MoSSe (No. 186)
functional: r2SCAN
calculated smallest direct gap: 1.686 eV

ScNbO4 (Cmmm), -1.2% biaxial strain in the (010) plane
functional: PBEsol
calculated band gap: 2.1 eV
expt.: unstrained ScNbO4 (monoclinic wolframite-type, P2/c): band gap 4.8 eV (powder, UV-vis diffuse reflectance)

CdZnSeTe (No. 156), ε_[1-100] = -3%, uniaxial
functional: PBE
energy relative to the unstrained cell: 4.331 meV/atom
uniaxial stress, positive in tension: -1.508 GPa

C15 NaPt2 (Fd-3m), at 2.5 GPa
functional: optB88-vdW
volume: 18 Å³ per atom
expt.: NaPt2 (Fd-3m) at ambient pressure: volume 17.45 Å³/atom (diffraction)

NaMnTi3O8 (No. 8)
functional: PBE+U
volume: 12 Å³ per atom

CuNiF4 (No. 65)
functional: PBE
remark: doubtful
longest distance from F to its first shell of neighbours: 2.103 Å

TiNbCo6 (P4/mmm)
functional: SevenNet-0 (machine-learned potential)
elastic constant C44: 86.41 GPa

TaNb3As2P2 (No. 8)
functional: PET-OMat-S (machine-learned potential)
shear modulus (Hill average): 97.53 GPa
Young's modulus (Hill average): 247.0 GPa

InAlO3 (R3m)
functional: LDA
calculated band gap: 2.4 eV

Cu2H2OS (Pm), +0.8% biaxial strain in the (001) plane
functional: optB88-vdW
remark: doubtful: it relaxed to a cell whose proportions differ from the given one's by over 8%
volume: 11 Å³ per atom

ZrSiS (zirconium silicon sulfide) (No. 129)
functional: r2SCAN
volume: 17 Å³ per atom
expt.: volume 16.95 Å³/atom (diffraction)

PMnO3 (No. 99), at 5 GPa
functional: r2SCAN+rVV10
density of states within about 0.2 eV of the Fermi level: 0.229 states/eV per atom
spin polarisation near the Fermi level: 48.05 %
largest spin moment on one atom: 3.281 μB

MgO (Fm-3m), +0.8% biaxial strain in the (111) plane
functional: PBEsol
calculated smallest direct gap: 4.433 eV
expt.: unstrained MgO (Fm-3m): band gap 7.7 eV (approximate)

Ta3VO10 (No. 6), (001) biaxial strain, ε = -0.8%
functional: PBE
hole mass (harmonic mean over directions): 3.622 m_e
energy relative to the unstrained cell: 1.472 meV/atom
mean in-plane stress, positive in tension: -1.988 GPa

MgSO (R3m)
functional: HSE06
calculated band gap: 0.6 eV

Gd2AuP2As (Pnma)
functional: PBE+U
lattice constant a: 7.711 Å
lattice constant b: 4.126 Å
lattice constant c: 16.36 Å

GaAl2N2As (P3m1)
functional: PET-OMat-S (machine-learned potential)
remark: without LO-TO splitting
highest zone-center phonon frequency: 610 cm⁻¹

Ta2O5 (tantalum pentoxide) (No. 139), at 7.5 GPa
functional: HSE06@PBE
calculated band gap: 3.6 eV
expt.: Ta2O5 (phase not stated) at ambient pressure: band gap 4.0 eV

Ru2Ni (No. 12), (001) biaxial strain, ε = -0.5%
functional: PBEsol
lattice constant a: 9.433 Å
lattice constant b: 2.648 Å
lattice constant c: 6.142 Å
density: 11.64 g/cm³
mean distance to the nearest neighbour: 2.536 Å
shortest distance from Ru to its first shell of neighbours: 2.536 Å

InSb2Ga3N6 (P31m)
functional: PBE
remark: doubtful: it includes the strain energy of another functional's geometry
formation energy: 0.2 eV per atom

Hg2TeS (R-3m)
functional: LDA
remark: doubtful: it includes the strain energy of another functional's geometry
formation energy: -0.2 eV per atom

PbCdTe2 (No. 156)
functional: PBE+D3
volume: 41 Å³ per atom

MoSb (P-6m2)
functional: PBEsol
formation energy: 0.2 eV per atom

TiSi (Cmmm), -4.5% biaxial strain in the (001) plane
functional: SCAN
density of states within about 0.2 eV of the Fermi level: 0.455 states/eV per atom

Gd2SeP (No. 166), (0001) biaxial strain, ε = +1%
functional: PBEsol
remark: doubtful
density of states within about 0.2 eV of the Fermi level: 0.545 states/eV per atom

Sn4GeS3Te2 (No. 160), (0001) biaxial strain, ε = -0.5%
functional: PBE
calculated band gap: 0.0 eV

In5GaAl2As6Sb2 (No. 6)
functional: LDA
remark: doubtful: it includes the strain energy of another functional's geometry
formation energy: -0.2 eV per atom

ScAlN2 (P3m1)
functional: MACE-MPA-0 (machine-learned potential)
formation energy: -1.5 eV per atom

NiCu3 (No. 65), (100) biaxial strain, ε = +1.2%
functional: LDA
density of states within about 0.2 eV of the Fermi level: 0.497 states/eV per atom
mean Fermi velocity: 5.058 10⁵ m/s

MgZn2 (C2/m)
functional: MACE-MPA-0 (machine-learned potential)
energy relative to the P63/mmc structure: 82.40 meV/atom

SrCaHfZrO6 (No. 216)
functional: r2SCAN+rVV10
mean electron effective mass: 0.51 electron masses

Cd7ZnS8 (No. 156), +1.6% biaxial (11-20) strain at constant perpendicular cell length
functional: PW91
calculated band gap: 1.1 eV